Simulation summary

[GFN1-xTB (tight binding)] monoclinic ordered Ge0.5Si2.5N4 (Pm, no. 6), +1.5% uniaxial strain along [010]: calculated band gap = 3.89 eV
[PBE] TaNbVC2 (R3m), +2.25% uniaxial strain along [0001], other dimensions held: calculated band gap = 0.00 eV
[GW (G0W0 from LDA)] Janus SnSSe: calculated band gap = 1.14 eV; vs lab value: SnSSe (alloy, P-3m1): band gap = 1.59 eV (nanostructure, diffuse reflectance)
[GW (G0W0 from PBE)] h-boron nitride (P63/mmc, no. 194), +0.75% biaxial strain in the (0001) plane: calculated band gap = 4.79 eV; vs lab value: unstrained BN (hexagonal, P63/mmc): band gap = 6.4 eV (approximate)
[PW91] tetragonal Cu1 In8 Mn2 Ni1 (P422, no. 89): calculated band gap = 0.00 eV
[revPBE] trigonal Be1 Se2 Zn1 (P3m1, no. 156), +3% shear strain between [0001] and [11-20]: calculated band gap = 2.22 eV
[HSE06@PBE] orthorhombic ordered W0.25Mo0.75Te2 (Pmm2, no. 25), +1.6% biaxial strain in the (010) plane: calculated band gap = 1.05 eV
[LAK] beta1-Cu3Al (Fm-3m): calculated band gap = 0.00 eV